Calculated properties

wurtzite SiC, [0001] axis strained uniaxially by -1.5% by DFT-LDA => atomic volume 10 Å3/atom; vs expt.: unstrained SiC (P63mc): volume 10.34 Å³/atom (diffraction)
NaMnVF6 (P42nm), -0.5% biaxial strain in the (001) plane by r2SCAN meta-GGA => atomic volume 13 Å3/atom
Mo6NdTe8 (#148) by PET-OMat-S (machine-learned potential) => atomic volume 25 Å3/atom
tetragonal RuNb, [110] axis strained uniaxially by -1.2% by DFT (PBEsol) => atomic volume 15 Å3/atom; vs expt.: unstrained RuNb (P4/mmm): volume 15.88 Å³/atom (diffraction)
ordered Na0.75Li0.25NbO3 (#5), (001) biaxial strain, ε = -0.75% by r2SCAN meta-GGA => atomic volume 13 Å3/atom
GaIn3BN5 (#160) by DFT (PBE) => atomic volume 13 Å3/atom
rhombohedral GeSe, under 2 GPa by DFT (PBE) => atomic volume 22 Å3/atom; vs expt.: GeSe (Pnma) at ambient pressure: volume 22.91 Å³/atom (diffraction)
hexagonal-diamond Ge (#194), (10-10) biaxial strain, ε = +1.2% by DFT (PBEsol) => atomic volume 23 Å3/atom; vs expt.: unstrained Ge (Fd-3m): volume 22.63 Å³/atom (298 K, diffraction)
ordered InP0.75As0.25 (#160), (0001) biaxial strain, ε = -1% by DFT (PBEsol) => atomic volume 26 Å3/atom
PbSi3C2Ge2 (#6) by DFT (PBE) => atomic volume 18 Å3/atom
GaAl4As5 (R3m) by PET-MAD-S 1.6 (machine-learned potential) => atomic volume 23 Å3/atom
TiSi3O8 (I-42d), I-4 order by r2SCAN+D3(BJ)-ATM => atomic volume 18 Å3/atom
Li3Ag3Sn2 (R3m), -1% uniaxial strain along [1-100] by DFT (PBE) => atomic volume 18 Å3/atom
VAu2AgO4 (#15) by PBE+U => atomic volume 17 Å3/atom
ErLiSe2 (#166) by MACE-MPA-0 (machine-learned potential) => atomic volume 23 Å3/atom
ZnTaScAs (#59) by r2SCAN meta-GGA => atomic volume 19 Å3/atom
K2PtF4 (Fmmm) by PET-OMat-S (machine-learned potential) => atomic volume 19 Å3/atom
ScBP2 (#38), under 8 GPa by PET-OMAD-S (machine-learned potential) => atomic volume 14 Å3/atom
AlAs, (001) biaxial strain, ε = +1.5% by PET-OMat-S+D3(BJ) (machine-learned potential) => atomic volume 23 Å3/atom; vs expt.: unstrained AlAs (F-43m): volume 22.67 Å³/atom (diffraction)
SnHf3O8 (#115) by PET-OMat-S (machine-learned potential) => atomic volume 11 Å3/atom
SnSi7 (R3) by GFN1-xTB (tight binding) => atomic volume 21 Å3/atom
As2O2Te (#160) by rev-vdW-DF2 => atomic volume 17 Å3/atom
WTaN2 (#187) by PET-MAD-S 1.6 (machine-learned potential) => atomic volume 10 Å3/atom
Cd3S2Se (#8) by DFT (PBE) => atomic volume 27 Å3/atom